According to r²SCAN, monoclinic Hg<sub>2</sub>ZnMg<sub>3</sub>O<sub>6</sub> (Pm) (remark: doubtful) has a conduction-band effective mass of 0.39 m_e.

According to r²SCAN, tetragonal Cu<sub>2</sub>AuMg (I4/mmm) has an atomic volume of 14.4 Å3/atom.

At the r²SCAN level, MoNi2 (Fd-3m) shows a calculated bandgap energy of 0.00 eV.

According to LDA, orthorhombic SnAl<sub>5</sub> (Cmmm) has a calculated bandgap energy of 0.00 eV.

According to r²SCAN, HfTe (P-6m2) has an atomic volume of 23.4 Å3/atom.

According to r²SCAN, Cs2NaFeCl6 double perovskite (Fm-3m) (+1.5% shear strain between [001] and [110]) has a largest local magnetic moment (spin contribution) of 4.072 μ_B, an E<sub>strain</sub> of 0.264 meV/atom and a τ of 0.203 GPa. When unstrained Cs2NaFeCl6 (Fm-3m) is measured, the ordered moment is 3.4 μB (for Fe, 1.5 K, neutron powder diffraction).

At the MN15-L level, tetragonal AgCuMg<sub>2</sub>Sb<sub>2</sub> (P-4m2) shows a density of states N(E) averaged over approximately E<sub>F</sub> ± 0.4 eV of 0.115 states/eV per atom.

At the r²SCAN level, orthorhombic ordered Sn<sub>0.4</sub>Ge<sub>0.3</sub>Si<sub>0.3</sub> (Imm2) shows an atomic volume of 26.5 Å3/atom.

At the r2SCAN+D3(BJ) level, monoclinic BeAt<sub>2</sub> (C2/c) shows an atomic volume of 37.3 Å3/atom.

According to HSE, trigonal ordered Hg<sub>0.25</sub>Mg<sub>0.75</sub>Se<sub>0.75</sub>Te<sub>0.25</sub> (P3m1) (-2.4% biaxial strain in the (11-20) plane) has an atomic volume of 28.0 Å3/atom.

At the r²SCAN level, Y4RuNi (I422) shows a calculated bandgap energy of 0.00 eV.

At the LDA level, monoclinic Nb<sub>2</sub>InLuO<sub>8</sub> (Cm) (remark: doubtful: it includes the strain energy of another functional's geometry) shows a heat of formation of -3.01 eV atom⁻¹.

At the MACE-MPA-0 (machine-learned potential) level, tetragonal CuCo<sub>2</sub>Si<sub>2</sub> (P4/mbm) (remark: without LO-TO splitting) shows a highest Γ-point phonon frequency of 414 cm^-1.

At the GGA-PBEsol level, corundum-type V2O3 (R-3c) shows a density of states N(E) averaged over approximately E<sub>F</sub> ± 0.2 eV of 0.304 states/eV per atom, a degree of spin polarisation around E<sub>F</sub> of 23.06 % and a largest local magnetic moment (spin contribution) of 0.868 μ_B. In the lab, it shows an ordered moment of 1.2 μB (for V).

According to GGA-PBEsol, hexagonal PtBaTe (P-6m2) (remark: without LO-TO splitting) has a highest Γ-point phonon frequency of 144 cm^-1.

At the GGA-PBEsol level, orthorhombic Ag<sub>3</sub>Zn (Pmmm) (on the lattice of MgAg3) shows an electron-phonon coupling constant λ of 0.343 and an electron mean free path at room temperature of 17.14 nm.

According to PET-OMAD-S (machine-learned potential), tetragonal AlGaCaS<sub>4</sub> (P4/nbm) has a softest optical mode frequency at q = 0 (negative if unstable) of 86.98 cm^-1.

At the MACE-MPA-0 (machine-learned potential) level, monoclinic MoNb (C2/m) (remark: without LO-TO splitting) shows a highest Γ-point phonon frequency of 233 cm^-1.

According to GGA-PBEsol, trigonal Al<sub>3</sub>BN<sub>3</sub>P (P3m1) (remark: without LO-TO splitting) has a highest Γ-point phonon frequency of 909 cm^-1.

According to GGA-PBEsol, Na6Al2AsP3 (Cm) has an atomic volume of 22.6 Å3/atom.

At the HISS level, L12 Pd<sub>3</sub>V (+0.75% uniaxial strain along [111]) (remark: not the ground state; doubtful) shows an atomic volume of 15.5 Å3/atom. Measurements on unstrained Pd3V (I4/mmm) find a volume of 14.34 Å³/atom (diffraction).

At the SevenNet-0 (machine-learned potential) level, Cs2K2ZnP2 (R-3m) shows a softest optical mode frequency at q = 0 (negative if unstable) of 38.28 cm^-1.

According to SCAN+rVV10, monoclinic CdPbBaO<sub>2</sub>Cl<sub>2</sub> (Cm) has a heat of formation of -1.96 eV atom⁻¹.

At the GGA-PBEsol level, monoclinic ordered MgZn<sub>2</sub>Sb<sub>1.5</sub>As<sub>0.5</sub> (Cm) shows a density of states N(E) averaged over approximately E<sub>F</sub> ± 0.4 eV of 0.176 states/eV per atom and an E<sub>mix</sub> (ref. MgZn<sub>2</sub>As<sub>2</sub> and MgZn<sub>2</sub>Sb<sub>2</sub>, both P-3m1) of 13.38 meV/atom.

According to HSE, tetragonal AlP (P4<sub>2</sub>/mnm) (+3% uniaxial strain along [001], other dimensions held) has a calculated lowest direct bandgap of 2.244 eV. In the lab, unstrained AlP (F-43m) shows a smallest direct gap of 3.56 eV (300 K).

According to GGA-PBEsol, rhombohedral ordered AlAs<sub>0.5</sub>Sb<sub>0.5</sub> (R3m) (-0.5% uniaxial strain along [11-20]) has a softest optical mode frequency at q = 0 (negative if unstable) of 55.69 cm^-1, a lattice thermal conductivity (κ<sub>xx</sub> + κ<sub>yy</sub> + κ<sub>zz</sub>)/3 at room temperature of 32.66 W/m·K, a κ<sub>ph</sub>(300 K) perpendicular to the c axis of 35.24 W/m·K, a lattice thermal conductivity in the c direction at room temperature of 27.49 W/m·K and a direction-averaged lattice contribution to the thermal conductivity at room temperature with every element isotopically pure of 33.14 W/m·K.

At the r²SCAN level, cubic AuRb<sub>2</sub>Br (Fm-3m) shows a softest optical mode frequency at q = 0 (negative if unstable) of 55.13 cm^-1.

At the PET-OMat-S (machine-learned potential) level, rhombohedral Fe<sub>3</sub>CrZr<sub>2</sub> (R-3m) (remark: not the ground state) shows a C<sub>44</sub> of 37.89 GPa, a ν (Hill average) of 0.319, an isotropic aggregate V<sub>P</sub> of 4.776 km/s, a transverse elastic wave velocity in the polycrystal of 2.462 km/s and a Debye temperature from elastic constants of 338.9 K.

According to GGA-PBEsol, orthorhombic Al<sub>2</sub>GaN<sub>3</sub> (Imm2) (+0.75% uniaxial strain along [001]) has a static k value of 9.0.

At the GGA-PBEsol level, Cs2NaGaH6 (Fm-3m) shows a softest optical mode frequency at q = 0 (negative if unstable) of 80.82 cm^-1, a mean clamped-ion dielectric constant of 4.297, a directionally averaged long-wavelength refractive index of 2.073 and a linear birefringence (e-ray index minus o-ray index) of 0.000.

At the revTPSS level, tetragonal ordered RuAl<sub>0.5</sub>Ga<sub>0.5</sub> (P4/mmm) shows a density of states N(E) averaged over approximately E<sub>F</sub> ± 0.4 eV of 0.791 states/eV per atom and an E<sub>mix</sub> (ref. RuAl and RuGa, both Pm-3m) of -7.088 meV/atom.

According to GGA-PBEsol, MoV2TaC4 (Pmm2) has an atomic volume of 9.7 Å3/atom.